DFT results

ZrTi4N5 (R-3m) by GGA-PBEsol => density of states within about 0.2 eV of the Fermi level 0.391 states/eV per atom
CuZr (#8) by r²SCAN => density of states within about 0.2 eV of the Fermi level 0.884 states/eV per atom
hcp Ni, biaxially strained by -0.8% in the (112̄0) plane by GGA-PBE => density of states within about 0.2 eV of the Fermi level 1.948 states/eV per atom, mean Fermi velocity 2.178 10⁵ m/s, spin polarisation near the Fermi level -83.09 %, largest spin moment on one atom 0.686 μB; vs expt.: unstrained Ni (Fm-3m): ordered moment 0.62 μB (for Ni, neutron scattering)
AlB2-type ZrB₂ (#191) by GGA-PBEsol => density of states within about 0.2 eV of the Fermi level 0.103 states/eV per atom, shear modulus (Hill average) 242.7 GPa, Young's modulus (Hill average) 550.5 GPa, elastic constant C11 585.8 GPa, elastic constant C12 58.06 GPa, elastic constant C13 129.5 GPa; vs expt.: shear modulus 220 GPa (ceramic), Young's modulus 524 GPa (ceramic, 298 K, extrapolated to zero porosity), C11 567.8 GPa (single crystal, 300 K), C12 56.9 GPa (single crystal, 300 K), C13 120.5 GPa (single crystal, 300 K)
RuSi₂ (#225) by GGA-PBEsol => density of states within about 0.2 eV of the Fermi level 0.738 states/eV per atom, mean Fermi velocity 5.742 10⁵ m/s
Mo₃RuPt₂Si₃ (#156) by GGA-PBEsol => density of states within about 0.2 eV of the Fermi level 0.384 states/eV per atom
LaB₆ (#221) by rSCAN => density of states within about 0.2 eV of the Fermi level 0.122 states/eV per atom
Mn₅Co₃N₂ (#25), [010], [100] shear strain component = +2.4% by AM05 (remark: doubtful) => density of states within about 0.2 eV of the Fermi level 0.768 states/eV per atom, spin polarisation near the Fermi level 29.11 %, largest spin moment on one atom 3.258 μB
SnReSe₄ (#10), under an applied pressure of 1.5 GPa by r²SCAN+rVV10 => density of states within about 0.2 eV of the Fermi level 0.474 states/eV per atom, spin polarisation near the Fermi level -18.96 %, largest spin moment on one atom 0.605 μB
Zr6Al2CO (C2/m), +2.4% biaxial strain in the (001) plane by GGA-PBE => density of states within about 0.2 eV of the Fermi level 0.644 states/eV per atom
rocksalt LaP, keeping the LaSe lattice by GGA-PBEsol (remark: doubtful) => density of states within about 0.2 eV of the Fermi level 0.089 states/eV per atom
CoNiSi₄ (#123), biaxially strained by +3% in the (001) plane by GGA-PBE => density of states within about 0.2 eV of the Fermi level 0.179 states/eV per atom
TiTa (#187) by WC => density of states within about 0.2 eV of the Fermi level 1.443 states/eV per atom, mean Fermi velocity 3.293 10⁵ m/s
MnS₂ (#58) by GGA-PBE => density of states within about 0.2 eV of the Fermi level 0.294 states/eV per atom, largest spin moment on one atom 1.288 μB; vs expt.: MnS2 (Pa-3): ordered moment 5 μB (for Mn, 4.2 K)
TiTaC₂ (#166), keeping the VTaC₂ lattice by rSCAN => density of states within about 0.2 eV of the Fermi level 0.262 states/eV per atom, mean Fermi velocity 7.391 10⁵ m/s
TaWO₄ (#187), biaxially strained by -1.5% in the (0001) plane by rVV10 => density of states within about 0.2 eV of the Fermi level 0.500 states/eV per atom, mean in-plane stress, positive in tension -9.444 GPa
SiC (#25), biaxially strained by -1.2% in the (010) plane by r²SCAN => density of states within about 0.2 eV of the Fermi level 0.139 states/eV per atom, mean in-plane stress, positive in tension -5.083 GPa
Ta₂Nb₂CN₃ (#8) by LAK => density of states within about 0.2 eV of the Fermi level 0.292 states/eV per atom
Cu₂MgHfS₄ (#164) by GGA-PBE => density of states within about 0.2 eV of the Fermi level 0.496 states/eV per atom
W2B (I4/mcm), -1% biaxial strain in the (001) plane by GGA-PBE => density of states within about 0.2 eV of the Fermi level 0.559 states/eV per atom, energy relative to the unstrained cell 4.138 meV/atom, mean in-plane stress, positive in tension -5.457 GPa
RhCo (#166), under an applied pressure of 4 GPa by GGA-PBEsol => density of states within about 0.2 eV of the Fermi level 1.524 states/eV per atom, mean Fermi velocity 3.589 10⁵ m/s, spin polarisation near the Fermi level -13.82 %, largest spin moment on one atom 1.715 μB
Fe₂CoPt (#160) by BLYP => density of states within about 0.2 eV of the Fermi level 0.880 states/eV per atom, mean Fermi velocity 3.097 10⁵ m/s, spin polarisation near the Fermi level -60.83 %, largest spin moment on one atom 2.832 μB
Ta (Im-3m), at 2 GPa by revPBE => density of states within about 0.2 eV of the Fermi level 1.350 states/eV per atom, mean Fermi velocity 5.843 10⁵ m/s, shear modulus (Hill average) 70.13 GPa, Young's modulus (Hill average) 188.2 GPa, elastic constant C11 272.8 GPa, elastic constant C12 160.7 GPa; vs expt.: Ta (Im-3m) at ambient pressure: C11 260.9 GPa (single crystal, 300 K, adiabatic); Ta (bcc (A2), Im-3m) at ambient pressure: shear modulus 69 GPa; Ta (body-centered cubic, Im-3m) at ambient pressure: Young's modulus 186 GPa (298 K); Ta (cubic, Im-3m) at ambient pressure: C12 157 GPa (single crystal, 298 K, adiabatic)
IrPtGe2 (Pmn21), +1.6% biaxial strain in the (001) plane, other dimensions held by GGA-PBEsol => density of states within about 0.2 eV of the Fermi level 0.161 states/eV per atom, energy relative to the unstrained cell 10.56 meV/atom, mean in-plane stress, positive in tension 6.664 GPa